{"compound": "Ti₂In", "space_group": "P6₃/mmc, No. 194", "method": "r2SCAN+D3(BJ)", "atomic volume [Å³/atom]": 18}
{"compound": "Be₂Si₂PBi₃", "space_group": "C2, No. 5", "method": "HSE06 hybrid DFT", "atomic volume [Å³/atom]": 24}
{"compound": "PbPtWO₆", "space_group": "P312, No. 149", "method": "r2SCAN0+SOC", "atomic volume [Å³/atom]": 14}
{"compound": "wurtzite cadmium sulphide", "method": "DFT-LDA", "atomic volume [Å³/atom]": 24, "experimental value": "volume = 25.12 Å³/atom (diffraction)"}
{"compound": "CoAl2", "space_group": "Cmcm", "method": "GGA-PBEsol", "atomic volume [Å³/atom]": 13}
{"compound": "SBN50", "space_group": "P2/m, No. 10", "method": "HSE06 hybrid DFT", "atomic volume [Å³/atom]": 14}
{"compound": "Mg₄CuSi", "space_group": "I422, No. 97", "method": "PET-OMat-S (machine-learned potential)", "atomic volume [Å³/atom]": 19}
{"compound": "Ba₂CdBiAs", "space_group": "Cmc2₁, No. 36", "method": "HSE06 hybrid DFT", "atomic volume [Å³/atom]": 36}
{"compound": "LaCuTe₂", "space_group": "Pmma, No. 51", "method": "MACE-MPA-0 (machine-learned potential)", "atomic volume [Å³/atom]": 33}
{"compound": "InAl₅AsSb₅", "space_group": "P3m1, No. 156", "system": "+3% biaxial strain in the (11-20) plane", "method": "DFT-LDA", "atomic volume [Å³/atom]": 29}
{"compound": "Ge₃S₄Se₂", "space_group": "P3m1, No. 156", "method": "rVV10", "atomic volume [Å³/atom]": 22}
{"compound": "Mg4S2SeTe", "space_group": "I-42m", "method": "r2SCAN meta-GGA", "atomic volume [Å³/atom]": 26}
{"compound": "LaHSe₂", "space_group": "P2₁/m, No. 11", "method": "SevenNet-0 (machine-learned potential)", "atomic volume [Å³/atom]": 25}
{"compound": "Ba₂Se₂S", "space_group": "P1̄, No. 2", "method": "r2SCAN meta-GGA", "atomic volume [Å³/atom]": 33}
{"compound": "NbMoN", "space_group": "P4/nmm, No. 129", "system": "-2% biaxial strain in the (001) plane", "method": "DFT-LDA", "atomic volume [Å³/atom]": 12}
{"compound": "RbK3N4F2", "space_group": "Cm", "method": "PET-MAD-S 1.6 (machine-learned potential)", "atomic volume [Å³/atom]": 19}
{"compound": "Ca₂PdSe", "space_group": "R3̄m, No. 166", "method": "vdW-DF2", "atomic volume [Å³/atom]": 28}
{"compound": "MgHgZn₂S₄", "space_group": "R3m, No. 160", "system": "+1.2% biaxial strain in the (0001) plane", "method": "PET-MAD-S 1.6+D3(BJ) (machine-learned potential)", "atomic volume [Å³/atom]": 22}
{"compound": "InNiBi", "space_group": "F4̄3m, No. 216", "method": "GGA-PBEsol", "atomic volume [Å³/atom]": 21}
{"compound": "InAl₃As₂Sb₂", "space_group": "R3m, No. 160", "system": "+3% biaxial strain in the (0001) plane", "method": "PET-OMAD-S (machine-learned potential)", "atomic volume [Å³/atom]": 29}
{"compound": "Mg2SnHg3Se3Te3", "space_group": "Cm", "method": "HSE06 hybrid DFT", "atomic volume [Å³/atom]": 32}
{"compound": "CsAgAsCl₆", "space_group": "C2, No. 5", "system": "-0.5% uniaxial strain along [001]", "method": "r2SCAN+SOC", "atomic volume [Å³/atom]": 34}
{"compound": "titanium(II) sulfide", "space_group": "P6̄m2, No. 187", "method": "HSE06 hybrid DFT", "atomic volume [Å³/atom]": 14, "experimental value": "TiS (R-3m): volume = 14.86 Å³/atom (diffraction)"}
{"compound": "antiperovskite La₃InO", "system": "at 1.5 GPa", "method": "GGA-PBEsol", "atomic volume [Å³/atom]": 25}